Calculated properties

When rock-salt BaO (Fm3̄m) (gap: G0W0, wavelength: 589, thickness: 500) is calculated with G0W0@r2SCAN, the calculated G₀W₀ quasiparticle gap to which the spectrum is aligned is 3.84 eV. In the lab, BaO (Fm-3m) shows a band gap of 4.0 eV (rocksalt). We ran G0W0@r2SCAN on NaSH (P2₁/m) (gap: G0W0, wavelength: 589, thickness: 500) and found that its calculated G₀W₀ quasiparticle gap to which the spectrum is aligned is 5.81 eV. We ran G0W0@r2SCAN on In₂CdS₄ (Fd3̄m) (gap: G0W0, wavelength: 480, thickness: 500) and found that its calculated G₀W₀ quasiparticle gap to which the spectrum is aligned is 2.50 eV. Experiment gives it a band gap of 2.3 eV (thiospinel, powder, UV-vis/NIR diffuse reflectance). We ran G0W0@r2SCAN on Sc₂ZnS₄ (Fd3̄m) (gap: G0W0, wavelength: 589, thickness: 500) and found that its calculated G₀W₀ quasiparticle gap to which the spectrum is aligned is 2.05 eV. As measured, it has a band gap of 2.07 eV (powder, diffuse reflectance). When In₂Se₃ (Cc) (gap: G0W0, wavelength: 589, thickness: 500) is calculated with G0W0@r2SCAN, the calculated G₀W₀ quasiparticle gap to which the spectrum is aligned is 1.81 eV. Experimentally, In2Se3 (α) has a band gap of 1.2 eV. We ran G0W0@r2SCAN on Th₂LaPS₄ (Pna2₁) (gap: G0W0, wavelength: 589, thickness: 500) and found that its calculated G₀W₀ quasiparticle gap to which the spectrum is aligned is 1.50 eV. We ran G0W0@r2SCAN on ScY₂H₃Te₃ (P6̄2m) (gap: G0W0, wavelength: 480, thickness: 500) and found that its calculated G₀W₀ quasiparticle gap to which the spectrum is aligned is 2.16 eV. When rhombohedral CsGeCl3 (R3m) (gap: G0W0, wavelength: 589, thickness: 500) is calculated with G0W0@r2SCAN, the calculated G₀W₀ quasiparticle gap to which the spectrum is aligned is 3.37 eV. When AlCs₃O₃ (P2₁/c) (gap: G0W0, wavelength: 589, thickness: 500) is calculated with G0W0@r2SCAN, the calculated G₀W₀ quasiparticle gap to which the spectrum is aligned is 4.89 eV. When In₂Ag₂GeS₆ (Cc) (gap: G0W0, wavelength: 589, thickness: 500) is calculated with G0W0@r2SCAN, the calculated G₀W₀ quasiparticle gap to which the spectrum is aligned is 2.20 eV. Experimentally, In2Ag2GeS6 (Cc) has an optical gap of 2.0 eV (single crystal, 200 K). When Ca₃As₄ (Fdd2) (gap: G0W0, wavelength: 589, thickness: 500) is calculated with G0W0@r2SCAN, the calculated G₀W₀ quasiparticle gap to which the spectrum is aligned is 1.22 eV. When TiP2S6 (Fdd2) (gap: G0W0, wavelength: 589, thickness: 500) is calculated with G0W0@r2SCAN, the calculated G₀W₀ quasiparticle gap to which the spectrum is aligned is 2.62 eV.